DFT results

Calculations on the V<sub>S</sub><sup>0</sup> defect in orthorhombic SSe<sub>2</sub>Sr<sub>3</sub> (space group Immm) (30 atoms/cell) with B3LYP yield a calculated largest energy gap near the Fermi level of 2.109 eV, a calculated energy of the lowest unoccupied state relative to the highest occupied state of 1.330 eV, a total magnetic moment per cell of 0.000 μB and a highest spin magnetic moment among all atomic sites of 0.000 μB.
With r2SCAN meta-GGA, we obtain for the tetragonal Au<sub>2</sub>ScY<sub>2</sub> (101) surface (space group P4/mbm) (d<sub>slab</sub> = 11.8 Å) a calculated energy band gap of 0.00 eV.
With HSE06 hybrid DFT, we obtain for the tetragonal Co<sub>5</sub>Fe (110) surface (space group P4/mmm) (d<sub>slab</sub> = 5.2 Å) (remark: doubtful: the cells may be in different spin or electronic states, so their differences needn't come from the stated change) an electron work function of 4.19 eV.
Calculations on the Bi<sub>Ta</sub> defect in 3R-tantalum(IV) selenide (space group R3m) (6.25% Bi doping) with r²SCAN+D3(BJ) yield a density of states within about 0.4 eV of the Fermi energy of 0.475 states/eV per atom.
With r²SCAN+D3(BJ)-ATM, we obtain for the monoclinic Ag<sub>2</sub>GeS<sub>3</sub> (010) surface (space group Cc) (d<sub>slab</sub> = 18.1 Å) a calculated smallest valence-to-conduction band gap at the same k-point of 1.300 eV. In the lab, bulk Ag2GeS3 (Cmc21) shows a smallest direct gap of 2.13 eV (powder, UV-vis diffuse reflectance).
With DFT (PBEsol), we obtain for the (100) surface of BaY2NiO5 (space group Immm) (5.6 Å film) (remark: not the ground state) a γ<sub>surf</sub> of 1.42 J m-2.
With HISS, we obtain for the orthorhombic CuLa<sub>3</sub> (100) surface (space group Imm2) (d<sub>slab</sub> = 9.0 Å) an electron work function of 2.88 eV.
With DFT (PBEsol), we obtain for a (001)-oriented film of CoGeMo (ca. 14 Å thick, in the ordered crystal's own setting, outermost Mo sites occupied by Ta) an electron work function of 4.38 eV.
Calculations on W substituting for In in rock-salt InP (space group Fm-3m) (1 in 16) with r²SCAN+rVV10 yield a density of states within about 0.4 eV of the Fermi energy of 0.342 states/eV per atom.
Calculations on the Ge<sub>Ga</sub> defect (8-fold site) in hexagonal Ga<sub>4</sub>Zr<sub>5</sub> (space group P6<sub>3</sub>/mcm) (sublattice concentration 1/16) with DFT (PBEsol) yield an energy of substitution of -0.57 eV.
Calculations on the In<sub>Ag</sub> defect in tetragonal silver aluminum ditelluride (AgAlTe<sub>2</sub>) (space group I-42d) (sublattice concentration 1/8) with DD-r²SCANH yield a calculated largest energy gap near the Fermi level of 0.661 eV and a calculated energy of the lowest unoccupied state relative to the highest occupied state of 0.604 eV. Experimentally, undoped AgAlTe2 (I-42d) has a band gap of 2.3 eV.
With BEEF-vdW, we obtain for the (100) surface of Cs2IrClBr5 (space group I4mm) (11.0 Å film) a calculated energy band gap of 0.00 eV.